Simulation summary

Calculations on platinum in Fm$\bar{3}$m with r2SCAN yield a resistivity ρ at 300 K of 10 uOhm cm. As measured, it has a resistivity of 10.5 μΩ cm (bulk).

Calculations on NaTl-type lithium aluminide (at 10 gigapascals) with r2SCAN yield a resistivity ρ at 300 K of 32 uOhm cm. Experimentally, LiAl (NaTl type, Fd-3m) at ambient pressure has a resistivity of 10 μΩ cm (approximate value).

With PBEsol, we obtain for VNbC in P3m1 (using the TaNbC cell parameters) a resistivity ρ at 300 K of 53 uOhm cm.

Calculations on hexagonal close-packed zinc metal with r2SCAN yield a resistivity ρ at 300 K of 6 uOhm cm. Measurements on it find a resistivity of 5.9 μΩ cm (298 K).

Calculations on TaRhAl$_{2}$ in P4/mmm with PBEsol yield a resistivity ρ at 300 K of 18 uOhm cm.

Calculations on CsAu$_{2}$ in P6/mmm with r2SCAN yield a resistivity ρ at 300 K of 15 uOhm cm.

With PBEsol, we obtain for AlB2-type NbB2 in P6/mmm (-1% biaxial strain in the (11-20) plane) a resistivity ρ at 300 K of 8 uOhm cm. When unstrained NbB2 (P6/mmm) is measured, the resistivity is 12 μΩ cm (298 K, probably sintered sample).

Calculations on AuCu3-type ScPd$_{3}$ with r2SCAN yield a resistivity ρ at 300 K of 11 uOhm cm.

Calculations on ordered Zr$_{0.5}$Ti$_{0.5}$C in P4/mmm (superlattice period 1 + 1) with r2SCAN yield a resistivity ρ at 300 K of 26 uOhm cm.

With r2SCAN, we obtain for face-centered cubic gold a resistivity ρ at 300 K of 3 uOhm cm. Experiment gives Au (Fm-3m) a resistivity of 2.22 μΩ cm (fcc).

With PBEsol, we obtain for Ta2TiC3 in I4/mmm a resistivity ρ at 300 K of 15 uOhm cm.

Calculations on TaAlRu$_{2}$ in P4/mmm with PBEsol yield a resistivity ρ at 300 K of 11 uOhm cm.

Calculations on ordered W$_{0.5}$Mo$_{0.5}$N in P3m1 with PBEsol (remark: doubtful) yield a resistivity ρ at 300 K of 56 uOhm cm.

With r2SCAN, we obtain for rock-salt yttrium monoarsenide in Fm$\bar{3}$m (remark: doubtful) a resistivity ρ at 300 K of 35 uOhm cm.

With r2SCAN, we obtain for indium metal in I4/mmm (biaxial ε$_{∥}$ = +1%, (110) plane) a resistivity ρ at 300 K of 10 uOhm cm. Experimentally, unstrained In (face-centered tetragonal, I4/mmm) has a resistivity of 8.37 μΩ cm (273 K).

Calculations on C15 LaRh$_{2}$ with PBEsol yield a resistivity ρ at 300 K of 28 uOhm cm.

With r2SCAN, we obtain for rock-salt YS in Fm-3m a resistivity ρ at 300 K of 26 uOhm cm.

With r2SCAN, we obtain for lanthanum hexaboride in Pm$\bar{3}$m (at 10 gigapascals) a resistivity ρ at 300 K of 6 uOhm cm. Experiment gives LaB6 (simple cubic, CsCl-type, Pm-3m) at ambient pressure a resistivity of 15 μΩ cm (293 K).

With r2SCAN, we obtain for B2 CuPd (remark: doubtful) a resistivity ρ at 300 K of 4 uOhm cm. As measured, it has a resistivity of 5.48 μΩ cm (polycrystal, 295 K, resistometry).

With PBEsol, we obtain for SrGa2 in P6/mmm a resistivity ρ at 300 K of 30 uOhm cm.

Calculations on rutile-type iridium(IV) oxide (biaxial ε$_{∥}$ = +0.8%, (001) plane) with PBEsol yield a resistivity ρ at 300 K of 8 uOhm cm. Experiment gives unstrained IrO2 (P42/mnm) a resistivity of 30 μΩ cm (295 K).

With PBEsol, we obtain for AlTiC$_{2}$ in R$\bar{3}$m a resistivity ρ at 300 K of 14 uOhm cm.

Calculations on B2 ruthenium monoaluminide in Pm$\bar{3}$m with PBEsol yield a resistivity ρ at 300 K of 7 uOhm cm. Experimentally, it has a resistivity of 14.3 μΩ cm (polycrystal, 300 K, van der Pauw).

With r2SCAN, we obtain for RhIrAl2 in P4/mmm a resistivity ρ at 300 K of 6 uOhm cm.